Calculated properties

Compound, Symmetry, System, Theory, Result, experiment
GaAlO3, "Cm, #8", ε_biax = +1% in the (100) plane, PBE0@PBE, theoretical energy band gap 5.63 eV, "GaAlO3 (alloy, R-3c): band gap 6.45 eV (film, XPS energy-loss onset)"
wurtzite AlP, "P6_3mc, #186", 0.5 GPa, r2SCAN+D3(BJ), average volume per atom 20.2 Å³ per atom, -
rock-salt NaCl, "Fm-3m, #225", -, PBE0@PBE, theoretical minimum direct band gap 7.271 eV, band gap 8.5 eV
B20 RuGe, "P2_13, #198", -, r2SCAN, ΔEf -0.29 eV atom⁻¹, -
Co3Cu2, "C2/m, #12", "+1.6% biaxial strain in (100), no Poisson relaxation", MACE-MPA-0 (machine-learned potential), elastic strain energy 6.335 meV per atom; mean biaxial stress (tension positive) 5.347 GPa, -
MgCo6Ge6, "P6/mmm, #191", +1.2% strain applied along the [11-20] axis, PET-OMAD-S (machine-learned potential), elastic strain energy 1.283 meV per atom; longitudinal stress in uniaxial tension (+) or compression (−) 2.685 GPa, -
Ga5AlN4As2, "P3m1, #156", -, PET-MAD-S 1.6 (machine-learned potential), B0 122 GPa, -
fluorite CaF2, -, ε_biax = -1% in the (001) plane, GW (G0W0 from PBE), theoretical energy band gap 10.64 eV, unstrained CaF2 (Fm-3m): band gap 12.0 eV (approximate value)